DFT results

1. Au3Cu2 in R-3m, on the lattice of Pd3Cu2: HSE06 hybrid DFT theoretical VBM–CBM gap 0.00 eV
2. CrTi₃HfC₅ in R3m, No. 160, ε_biax = -2.25% in the (0001) plane: r2SCAN meta-GGA theoretical VBM–CBM gap 0.00 eV
3. NiMn₅ in P6̄2m, No. 189: AM05+SOC theoretical VBM–CBM gap 0.00 eV
4. Ga₅In₃N₇Sb in Pm, No. 6: DFT (PBEsol) theoretical VBM–CBM gap 0.00 eV
5. Fe₁₃Ge₃ in Pm3̄m, No. 221, uniaxial strain ε = -1.5% along [110]: r2SCAN meta-GGA theoretical VBM–CBM gap 0.00 eV
6. rock-salt MgS in Fm-3m: r2SCAN meta-GGA theoretical VBM–CBM gap 3.45 eV
7. RhZr₃Hf₃Sb₂ in P6̄2m, No. 189: r2SCAN meta-GGA theoretical VBM–CBM gap 0.00 eV
8. Ni₃IrTi₄ in R3̄m, No. 166, ε_biax = +1.6% in the (0001) plane, all other strains zero: HSE03 theoretical VBM–CBM gap 0.00 eV
9. NbO₂ in Fmm2, No. 42: r2SCAN meta-GGA theoretical VBM–CBM gap 0.00 eV [experimental value: NbO2 (I41/a): band gap = 0.88 eV]
10. Sc₂AsTe in R3̄m, No. 166, uniaxial strain ε = +3% along [112̄0]: r²SCAN+SOC theoretical VBM–CBM gap 0.00 eV
11. In₆P₂AsSb₃ in P3m1, No. 156: AM05 theoretical VBM–CBM gap 0.00 eV
12. WZn₂MnO₆ in P1, No. 1, uud state: r2SCAN meta-GGA theoretical VBM–CBM gap 1.16 eV
13. Si4H8N2S2 in C2/c: GW (G₀W₀@r²SCAN) theoretical VBM–CBM gap 5.06 eV
14. SnCdBr₆ in R3̄, No. 148: DFT-LDA theoretical VBM–CBM gap 0.85 eV
15. ZnS in P3m1, No. 156: DFT (PBEsol) theoretical VBM–CBM gap 2.10 eV [experimental value: ZnS (F-43m): band gap = 3.7 eV (295 K, optical transmission)]
16. C₈H₁₀ in P2₁/c, No. 14: DFT-LDA theoretical VBM–CBM gap 4.28 eV
17. Ba3Ta2CrO9 in P-3m1, +2% uniaxial strain along [0001]: vdW-DF-cx theoretical VBM–CBM gap 0.00 eV
18. Al₃Pd₂Sc in P6/mmm, No. 191: HSE06 hybrid DFT theoretical VBM–CBM gap 0.00 eV
19. NbRh2Zn in I4/mmm, +1.8% shear strain between [001] and [110]: r2SCAN meta-GGA theoretical VBM–CBM gap 0.00 eV
20. Ag₂YNaCl₆ in R3, No. 146, under 6 GPa pressure: GW (G₀W₀@HSE06) theoretical VBM–CBM gap 5.55 eV
21. Ti2HfS4Se2 in Cm, at 8 GPa: r2SCAN meta-GGA theoretical VBM–CBM gap 0.00 eV
22. Hg₅Cd₃O₈ in P1, No. 1: HSE12s theoretical VBM–CBM gap 1.74 eV
23. Cu₃NiPd in C2/c, No. 15: PBEsol+DMFT theoretical VBM–CBM gap 0.00 eV
24. Rb₂TeBr₂Cl₂I₂ in C2/m, No. 12: HSE06 hybrid DFT theoretical VBM–CBM gap 2.56 eV
25. Hf2Pd2GaBi in P-4m2: CAM-B3LYP theoretical VBM–CBM gap 2.46 eV
26. MgHg2S3 in Cc: CAM-B3LYP theoretical VBM–CBM gap 4.18 eV
27. B2 RuV: HSE06 hybrid DFT theoretical VBM–CBM gap 0.00 eV [experimental value: band gap = 0 eV (CsCl type, a metal, no gap)]
28. ZrCo5 in F-43m: HSEsol theoretical VBM–CBM gap 0.00 eV
29. LaKO₂ in P6₃/mmc, No. 194, with the lattice vectors of KYO₂: DD-r²SCANH theoretical VBM–CBM gap 5.89 eV
30. VTaSSe₃ in P3m1, No. 156: rev-vdW-DF2 theoretical VBM–CBM gap 0.00 eV
31. CuBaSi₂ in Cmcm, No. 63: GAM theoretical VBM–CBM gap 0.00 eV
32. Li3NbO4 in I-43m: HSE06 hybrid DFT theoretical VBM–CBM gap 5.65 eV